Calculated properties

Formula  Space group  System  Method  Atomic volume [Å³/atom]  measured
tetragonal W2V3MoCr2  I4mm, no. 107  -  DFT (PBEsol)  13.5  -
tetragonal La2SbO2  I4/mmm, no. 139  -  hybrid DFT (HSE06)  22.9  -
alpha-nitrogen (N)  -  at 3 GPa  vdW-DF-cx  15.7  -
rhombohedral Zn7Se3Te4  R3m, no. 160  -  HISS  26.0  -
ThCr2Si2-type SrCo2Si2  -  -0.5% isotropic strain within the (001) plane  hybrid DFT (HSE06)  16.2  -
rhombohedral BeHg3TeS3  R3m, no. 160  uniaxial strain ε = -0.8% along [1-100]  hybrid DFT (HSE06)  24.6  -
tetragonal PbSi5C6  P-4m2, no. 115  -  DFT (LDA)  11.2  -
NbAgCu4  F-43m  -  optB88-vdW  13.7  -
V4ZnC2S  P-6m2  -  SevenNet-0 (machine-learned potential)  11.6  -
In3AuP4  I-42m  -  PET-OMAD-S (machine-learned potential)  24.2  -
monoclinic RbTlPdF3Br  Pm, no. 6  +1% isotropic strain within the (001) plane  PET-OMat-S (machine-learned potential)  24.5  -
titanite-type CaGe2O5  C2/c, no. 15  -  r²SCAN+D3(BJ)-ATM  11.3  CaGe2O5 (P1): volume 11.28 Å³/atom (diffraction)
tetragonal Fe3Co4Ge  P4/mmm, no. 123  -  PET-OMat-S (machine-learned potential)  11.7  -
tetragonal ZnTl2SnSb4  I-42m, no. 121  -  DFT (r2SCAN)  34.4  -
cubic Ir2MgGa  Fm-3m, no. 225  -  HSEsol  13.7  -
soda niter (NaNO3)  -  -  DFT (PBEsol)  12.5  volume 12.69 Å³/atom (diffraction)